Simulation summary

InNi₄Nd (#216)
functional: GGA-PBEsol
largest on-site spin moment: 3.026 μ_B

Ga₃Ti₂Hf (#164)
functional: PBEsol+SOC
DOS within ~0.2 eV of E_F: 0.944 states/eV per atom

BaGeSb (#187)
functional: PET-MAD-S 1.6 (machine-learned potential)
volume per atom: 33 Å³ per atom

LuScTe₃ (#36)
functional: rVV10
frequency of the lowest Γ-point optical mode (negative values denote imaginary frequencies): 37.33 cm^-1

Pt₂PdFe (#123)
functional: DFT-LDA
remark: doubtful: it includes the strain energy of another functional's geometry
E_f: -0.1 eV atom⁻¹

TiPbO₃ (#161)
functional: DFT-LDA
calculated energy gap: 2.0 eV

β-MoGe2 (I4/mmm), +3% shear strain between [001] and [100]
functional: HSE06 hybrid DFT
frequency of the lowest Γ-point optical mode (negative values denote imaginary frequencies): 182.3 cm^-1

RuRh₂Ta (#123)
functional: GGA-PBEsol
DOS within ~0.2 eV of E_F: 0.779 states/eV per atom
avg. Fermi velocity v_F: 4.740 10⁵ m/s
shear modulus (VRH average): 164.6 GPa
isotropic Young's modulus in the Voigt–Reuss–Hill (VRH) scheme: 417.0 GPa
elastic stiffness coefficient c11: 435.4 GPa
elastic stiffness coefficient c12: 241.4 GPa

ordered In₀.₈Ga₀.₂As (#82)
functional: PET-OMat-S (machine-learned potential)
frequency of the lowest Γ-point optical mode (negative values denote imaginary frequencies): 61.14 cm^-1
mean κ_lat (T = 300 K): 13.04 W/(m·K)
300 K lattice thermal conductivity (LTC) transverse to the c axis: 13.18 W/(m·K)
κ_ph ∥ c at room temperature: 12.77 W/(m·K)
isotopically pure lattice thermal conductivity κ_pure at room temperature, averaged over x, y and z: 13.06 W/(m·K)

PbMg₂I₆ (#12)
functional: rVV10
K_0: 18 GPa

MgCaSeS (#38)
functional: revTPSS
volume per atom: 24 Å³ per atom

chalcopyrite CuAlSe2 (I-42d), +2.25% uniaxial strain along [110]
functional: HSE06 hybrid DFT
volume per atom: 22 Å³ per atom
experiment: unstrained CuAlSe2 (I-42d): volume 21.54 Å³/atom (diffraction)

Bi₂Pb₃S₆ (#166), at the lattice parameters of Pb₃Bi₂Se₆
functional: rVV10
frequency of the lowest Γ-point optical mode (negative values denote imaginary frequencies): 13.16 cm^-1

In₃HfY₂ (#123), at the lattice parameters of Sc₂HfIn₃
functional: r2SCAN meta-GGA
intrinsic resistivity at 300 K: 22 μΩ cm

VTaGe (#139)
functional: HSE06 hybrid DFT
calculated energy gap: 0.0 eV

YLuO₄ (#8)
functional: revTPSS
E_f: -3.0 eV atom⁻¹